Compound, Symmetry, Case, Theory, Remark, Result, experiment
LiInSe2, "P3m1, no. 156", -, r²SCAN, -, formation energy -0.97 eV per atom, -
Ni2Cu5, "C2/m, no. 12", -, PBEsol, -, density of states within about 0.2 eV of the Fermi level 0.520 states/eV per atom, -
sulvanite-type Cu3TaS4, -, -, rSCAN, -, volume 20.8 Å³ per atom, -
Pb2ZnTe3, "I4/mmm, no. 139", at 0.5 GPa, PBE, -, volume 31.7 Å³ per atom, -
Ti5C2N3, "R-3m, no. 166", +2% biaxial strain in the (0001) plane, GFN1-xTB (tight binding), -, "energy relative to the unstrained cell 10.60 meV/atom; mean in-plane stress, positive in tension 8.146 GPa", -
KPdIn, "F-43m, no. 216", -, PBE+rVV10L, -, density of states within about 0.2 eV of the Fermi level 0.534 states/eV per atom, -
Ruddlesden–Popper Sr2FeO3F, -, +1% biaxial strain in the (001) plane, PBE, -, volume 14.5 Å³ per atom, unstrained Sr2FeO3F (P4/nmm): volume 13.95 Å³/atom (diffraction)
Ag2Sc2TeSe3, Fmm2, -, r²SCAN, -, elastic Debye temperature 143.4 K, -
RbPbI2Br, "Pmmm, no. 47", at 8 GPa, GW (G₀W₀@PBEsol), -, calculated smallest direct gap 2.083 eV, -
In2Ge2O5, P-3m1, -, LDA, -, formation energy -1.24 eV per atom, -
HgCd2STe2, "P3m1, no. 156", -, r²SCAN, -, elastic constant C44 12.55 GPa; Poisson's ratio (Hill average) 0.355; longitudinal speed of sound in a polycrystal 3.213 km/s; transverse speed of sound in a polycrystal 1.522 km/s; elastic Debye temperature 160.9 K, -
Sr2MnWO6, "Fm-3m, no. 225", on the lattice of Sr2CuWO6, AM05, -, density of states within about 0.2 eV of the Fermi level 0.287 states/eV per atom; spin polarisation near the Fermi level 27.11 %; largest spin moment on one atom 3.927 μB, "unstrained Sr2MnWO6 (P21/c): ordered moment 4.54 μB (for Mn, 2.4 K, neutron powder diffraction)"
InGa4Sb5, I-4m2, -, PET-OMAD-S+D3(BJ) (machine-learned potential), -, bulk modulus 52 GPa, -
AgAsO2, "C2/m, no. 12", -, HSE06@PBE, -, calculated band gap 3.01 eV, -
TiTa3NbC5, R3m, -, PBEsol, -, density of states within about 0.2 eV of the Fermi level 0.294 states/eV per atom, -
HfSnTe2Se2, "C2, no. 5", -1.5% uniaxial strain along [100], GLLB-SC, -, mean electron effective mass 0.52 electron masses, -
TiCu, "R-3m, no. 166", -, EAM (force field), doubtful: it relaxed to a cell whose proportions differ from the given one's by over 8%, volume 15.0 Å³ per atom, TiCu (P4/mmm): volume 14.08 Å³/atom (diffraction)
GaAl2As3, "P3m1, no. 156", +1.6% uniaxial strain along [1-100], PBEsol, -, mean transverse strain -0.390 %, -
FeV2O3F6, "C2, no. 5", -, PBE+U, -, lattice constant a 23.38 Å; lattice constant b 5.208 Å; lattice constant c 5.337 Å; β of the conventional cell 101.5 °, -
RuPtO4, "Cmmm, no. 65", +1% uniaxial strain along [010], PBEsol, -, volume 10.6 Å³ per atom, -
ordered GaP0.75Sb0.25, "Amm2, no. 38", -, GFN1-xTB (tight binding), -, volume 23.9 Å³ per atom, -
half-Heusler TiPtGe, -, +1.6% biaxial strain in the (001) plane, PBEsol, -, lowest optical phonon at the zone centre (negative if imaginary) 191.1 cm⁻¹, -
CaMgOS, "R3m, no. 160", at 7.5 GPa, HSE06@PBE, -, calculated band gap 3.49 eV, -
Zr3Se2S4, P-1, +0.5% biaxial strain in the (001) plane, r²SCAN+D3(BJ), -, volume 23.9 Å³ per atom, -